Simulation summary

We ran DFT (PBE) on a (11-20)-oriented surface of CdMnSe$_2$ (cadmium manganese selenide) (space group R3m) (8.6 Å slab) and found that its ionization energy is 4.87 eV.
When a rutile HfO$_2$(001) slab (8.0 Å slab) is calculated with DFT (PBEsol), the ionization energy is 5.23 eV.
We ran r2SCAN+D3(BJ) on a sheet of Al2TeSe (space group R3m) (3 layers) (remark: doubtful) and found that its ionization energy is 5.53 eV.
When the (010) surface of In3Al2GaP3As3 (space group Cm) (12.3 Å film) is calculated with DFT (PBEsol), the ionization energy is 5.22 eV.
When a (001)-oriented surface of Sc$_2$AlN$_3$ (scandium aluminum nitride) (space group Immm) (18.5 Å slab) is calculated with DFT (LDA), the ionization energy is 3.71 eV.
When a 2D form of BiSbSeTe$_2$ (space group R3m) (1-layer-thick film) is calculated with optB88-vdW (remark: doubtful), the ionization energy is 5.21 eV.
When a (100)-oriented surface of InScO$_3$ (indium scandium oxide) (space group C2/m) (11.5 Å slab) is calculated with DFT (LDA), the ionization energy is 6.51 eV.
When a (001) slab of CsI (cesium iodide) (about 8 Å thick, with potassium in place of the outermost cesium) is calculated with DFT (LDA), the ionization energy is 5.84 eV.
We ran r2SCAN+D4 on a 2D form of CdCl$_2$ (cadmium chloride) (space group R-3m) (5 ML) and found that its ionization energy is 8.29 eV.
When an ordered Sn$_{0.5}$Si$_{0.25}$Ge$_{0.25}$(110) slab (space group Imm2) (H-terminated 4.1 Å slab) is calculated with DFT (PBE), the ionization energy is 5.73 eV.
We ran hybrid DFT (HSE06) on a zinc blende GaP(110) slab (space group F-43m) (5.8 Å slab) and found that its ionization energy is 5.85 eV. As measured, it has an ionisation energy of 6.01 eV ((110) face).
We ran DFT (LDA) on a 2D form of ordered In$_{0.5}$Ga$_{0.5}$Se (space group P-3m1) (1-layer-thick film) (remark: doubtful) and found that its ionization energy is 5.84 eV.
We ran DFT (PBE) on a GeSi$_2$N$_4$(010) slab (space group P2$_1$/m) (7.4 Å slab) and found that its ionization energy is 5.82 eV.
We ran HSE06@PBE on a (110)-oriented surface of sinoite (Si$_2$N$_2$O) (14.2 Å slab) and found that its ionization energy is 7.70 eV.
We ran SCAN on a neutral missing Te atom (site 1 of 5) in a sheet of ordered GeSb$_2$Se$_{1.5}$Te$_{2.5}$ (28-atom simulation cell) (remark: doubtful) and found that its ionization energy is 5.63 eV.
We ran DFT (PBE) on a CdGePAs(11-20) slab (space group R3m) (8.1 Å slab) and found that its ionization energy is 4.80 eV.